With r2SCAN, we obtain for TiHg [P4/mmm] a bulk modulus of 113 GPa. With r²SCAN+U, we obtain for Cs3Na2UCl9 [P-3m1] a mean Bader basin volume (Cs) of 40.7 Å³, a mean Bader basin volume (Na) of 9.0 Å³, a mean Bader basin volume (U) of 18.8 Å³ and a mean Bader basin volume (Cl) of 35.8 Å³. Calculations on monoclinic C₁₅H₆F₄Hg₂N₂O [P2₁, no. 4] with r²SCAN+rVV10 yield a mean Bader charge (Hg) of 0.77 e, a mean Bader charge (C) of 0.31 e, a mean Bader charge (O) of -1.18 e, a mean Bader charge (N) of -1.38 e, a mean Bader charge (H) of 0.08 e and a mean Bader charge (F) of -0.68 e. With HSE06, we obtain for monoclinic ZrTiRh₂Bi₂ [Pm, no. 6] a calculated band gap of 1.3 eV. With r2SCAN, we obtain for monoclinic Sr₂CuRh₃O₈ [Cm, no. 8] a calculated least direct gap slope with log volume of -0.78 eV, a log moment slope with log volume of -0.42 and a hydrostatic bulk modulus of 88.2 GPa. Calculations on orthorhombic Cs₂AgI₅ [Fmmm, no. 69] with r²SCAN+rVV10 yield a distance to the next valence band of 0.45 eV. Calculations on the Mössbauer hyperfine parameters of 119Sn in tetragonal Ba₂Ag₃Sn₅ [P4̄m2, no. 115] with r2SCAN yield a mean isomer shift against CaSnO3 or SnO2 of 2.32 mm/s. Calculations on rhombohedral La₂Co₃Ni [R3̄m, no. 166] with r2SCAN yield a mean Bader charge (La) of 1.08 e, a mean Bader charge (Co) of -0.49 e and a mean Bader charge (Ni) of -0.69 e. Calculations on cubic VPd₃ [Pm3̄m, no. 221] with r2SCAN yield a volume of 15 Å³/atom. Measurements on VPd3 (I4/mmm) find a volume of 14.34 Å³/atom (diffraction). Calculations on cubic MgIr₂Ge [Fm3̄m, no. 225] with r2SCAN yield a colour CIELAB (L*) of 75, a colour CIELAB (a*) of 3, a colour CIELAB (b*) of 0.00 and a colour CIELAB (C*) of 3. Calculations on tetragonal Ba₂SrAg₃Bi₄ [P4̄m2, no. 115] with r²SCAN+rVV10 yield an energy of formation of -0.6 eV/atom. Calculations on orthorhombic V₃Fe₂Pt₃ [Immm, no. 71] with r2SCAN yield a mean Bader basin volume (V) of 10.1 Å³, a mean Bader basin volume (Fe) of 11.6 Å³ and a mean Bader basin volume (Pt) of 19.4 Å³. With r²SCAN + SOC, we obtain for cubic Sr₂HfTiO₆ [Fm3̄m, no. 225] a valence split off energy of 0.018 eV, a valence spin splitting of 0.00 meV, a valence spin splitting coefficient α of 0.00 eV Å, a conduction split off energy of 0.081 eV and a conduction spin splitting of 0.00 meV. With r2SCAN, we obtain for orthorhombic ScNiRuAl [Pmmm, no. 47] a plasma frequency of 3.05 eV, a rms Fermi velocity of 5.07 ×10⁵ m/s, a resistivity times mean free path of 28.2 ×10⁻¹⁶ Ω m², a lowest plasma frequency of 2.85 eV, a highest plasma frequency of 3.28 eV and a resistivity times mean free path along best axis of 24.8 ×10⁻¹⁶ Ω m². With r2SCAN, we obtain for orthorhombic CrAu₁₄Zn [Amm2, no. 38] a magnetisation of 0.18 T and a spin polarisation at Fermi level of -19 %. With r²SCAN+U, we obtain for FeSe2O5 [Pbcn] a volume of 14 Å³/atom. Calculations on tetragonal potassium tetrasulfide (KS₂) [I4̄2d, no. 122] with HSE06 yield a calculated least direct gap of 3.15 eV and a calculated band gap with spin-orbit coupling of 3.11 eV. Calculations on rhombohedral Li₂TlNpO₆ [R3, no. 146] with r2SCAN yield an energy of formation of -2.1 eV/atom. With r2SCAN, we obtain for rhombohedral Zr₃Fe₇ZnAl [R3m, no. 160] a states at the Fermi level of 0.46 per eV per atom. With r²SCAN+U, we obtain for monoclinic SrZnPuO₅ [C2/c, no. 15] an energy of formation of -2.6 eV/atom. With r2SCAN, we obtain for monoclinic AgAuSn₂ [P2₁/m, no. 11] a volume of 22 Å³/atom. Calculations on hexagonal cobalt (Co) [P6/mmm, no. 191] with r2SCAN yield a reflectance (450 nm) of 65 %, a reflectance (550 nm) of 68 %, a reflectance (633 nm) of 71 % and a reflectance (650 nm) of 72 %. Calculations on monoclinic CrGa₂Al₈ [C2/m, no. 12] with r2SCAN yield a largest spin moment within a sphere of 2.78 μB. Calculations on monoclinic CoPt₂Te₆ [C2/m, no. 12] with r²SCAN+rVV10 yield an interband ε2 (3 eV) of 13 and an interband ε2 (5 eV) of 8.8.